According to PBEsol, fcc Cu (-0.8% biaxial strain in the (001) plane) has a density of states N(E) averaged over approximately EF ± 0.2 eV of 0.297 states/eV per atom, a Fermi velocity averaged over the Fermi surface of 10.88 10⁵ m/s, an isotropically averaged Drude plasma energy of 9.127 eV, an ab-plane unscreened plasma frequency of 9.123 eV, a Drude plasma energy ħω_p along the c axis of 9.136 eV and a bulk resistivity × MFP, directional mean of 6.475 10⁻¹⁶ Ω m². Experimentally, unstrained Cu (Fm-3m) has a plasma energy of 9.3 eV (optical constants), a plasma energy of 9.3 eV (bulk, Drude parameter) and a plasma energy of 8.9 eV.

At the PET-OMAD-S (machine-learned potential) level, KScO2 in R-3m shows a bulk elastic modulus of 102 GPa.

According to PBEsol, Sn3CuAg in P3m1 has a minimum optical phonon frequency ω_min at the Γ point (imaginary modes negative) of 57.33 cm^-1.

According to HSEsol, ordered In0.75Ga0.25As in P-4m2 (on the lattice of In3GaP4) has a calculated lowest direct bandgap of 1.133 eV. In experiments on unstrained In0.75Ga0.25As (alloy, F-43m), the band gap is 0.57 eV (12 K, band-to-band photoluminescence peak).

According to r2SCAN, Ni3Ti2S2 in R-3m has a density of states N(E) averaged over approximately EF ± 0.2 eV of 0.805 states/eV per atom, a GH of 58.43 GPa, an E_Hill of 153.4 GPa, an elastic constant C11 of 191.9 GPa, an elastic constant C12 of 89.86 GPa and an elastic constant C13 of 103.4 GPa.

At the r2SCAN level, AuScGe in P6_3mc (-4.5% biaxial strain in the (0001) plane) shows a calculated E_gap of 0.0 eV.

At the r2SCAN level, Pb3Sr in Pm-3m shows a theoretical density of 9.350 g/cm³, a mean nearest-neighbour distance of 3.545 Å, a mean Sr–neighbor distance (12 nearest neighbors) of 3.545 Å and a mean Pb–neighbor distance (12 nearest neighbors) of 3.545 Å.

At the LDA level, tetragonal LaC2 in I4/mmm (-1.2% biaxial strain in the (001) plane) shows a density of states N(E) averaged over approximately EF ± 0.2 eV of 0.324 states/eV per atom, a Fermi velocity averaged over the Fermi surface of 7.597 10⁵ m/s, a strain-induced change in total energy of 4.674 meV atom⁻¹ and a mean in-plane stress σ∥ (positive = tensile) of -3.233 GPa.